PBEsol predicts that In<sub>2</sub>S<sub>3</sub> (indium sulphide) (space group Cc) has a volume of 25.5 Å³/atom. Experimentally, In2S3 (R-3c) has a volume of 21.83 Å³/atom (diffraction).

PBEsol predicts that Zr2NbRu3Si3 (space group Amm2) has a volume of 15.2 Å³/atom.

PBEsol gives PtMn<sub>3</sub>O (space group P-4m2) a volume of 11.8 Å³/atom.

rigid-ion Morse (force field) gives BaSrTi<sub>2</sub>O<sub>6</sub> (BST50) (space group Pm) (biaxial ε<sub>∥</sub> = +1.6%, (100) plane) a volume of 12.6 Å³/atom.